Calculated properties

Compound & Space group & System & Functional & Calculated smallest direct gap [eV] & experimental value \\
\hline
normal spinel Mg$_{2}$O$_{4}$Sn & - & - & PBE0 & 4.239 & - \\
HfO$_{8}$Sn$_{3}$ & Pmmm, No. 47 & +4.5% biaxial strain in the (010) plane & HSE06@PBE & 2.583 & - \\
K$_{2}$O$_{6}$TaV & Amm2, No. 38 & - & DFT-HSE06 & 3.746 & - \\
HNaO$_{4}$SiZn & P2$_{1}$2$_{1}$2$_{1}$, No. 19 & - & HSE06@PBE & 5.415 & - \\
BiLiO$_{12}$V$_{4}$ & P$\bar{1}$, No. 2 & - & LAK & 1.973 & - \\
C$_{2}$HfSi & P6$_{3}$mc, No. 186 & +1.6% biaxial strain in the (0001) plane & DFT-HSE06 & 2.140 & - \\
tetragonal PbTiO3 & P4mm & +2.4% biaxial strain in the (001) plane & DFT-PBE & 1.821 & - \\
BP & P6$_{3}$/mmc, No. 194 & - & GFN1-xTB (tight binding) & 0.363 & BP (F-43m): smallest direct gap 4.25 eV (film, photo- and electroreflectance) \\